Calculated properties

crystal	space group	system	method	remark	result	experiment
HfZrO4	P-4m2, No. 115	-	MACE-MPA-0+D3(BJ) (machine-learned potential)	-	enthalpy of formation -3.66 eV atom⁻¹	-
δ-NbN	-	at the lattice parameters of ZrN	DFT (PBE)	-	DOS near EF (about ±0.2 eV) 0.553 states/eV per atom; average vF 7.462 10⁵ m/s; shear modulus (VRH average) 84.27 GPa; isotropic Young's modulus in the Voigt–Reuss–Hill (VRH) scheme 217.8 GPa; C11 339.5 GPa; C12 92.14 GPa	unstrained NbN (Fm-3m): shear modulus = 165 GPa (Voigt average of elastic constants measured by neutron scattering), C11 = 608 GPa (295 K, neutron scattering), C12 = 134 GPa (295 K, neutron scattering); unstrained NbN (cubic, Fm-3m): Young's modulus = 360 GPa (298 K)
AlB2-type TiB2	P6/mmm	-	PET-OMat-S (machine-learned potential)	-	frequency of the lowest Γ-point optical mode (negative values denote imaginary frequencies) 501.4 cm^-1	-
NiCoLiF6	P4_2nm, No. 102	-	r2SCAN meta-GGA	-	magnetic moment 0.00 μ_B/atom	-
In4PAs2Sb	Pm, No. 6	+1.5% (001) biaxial strain	DFT (PBEsol)	-	elastic strain energy 4.181 meV/atom; average in-plane stress (σxx + σyy)/2 (tensile > 0) 1.539 GPa	-
cubic MoCaO3	-	at the lattice parameters of SrMoO3	DFT (PBEsol)	-	DOS near EF (about ±0.2 eV) 0.363 states/eV per atom	-
AlScO3	C2/m, No. 12	-	MACE-MPA-0 (machine-learned potential)	without LO-TO splitting	highest phonon wavenumber at q = 0 (without LO–TO splitting) 742 cm^-1	-
CoHfGe2Si2	R3m, No. 160	-	PW91	-	DOS near EF (about ±0.2 eV) 0.297 states/eV per atom	-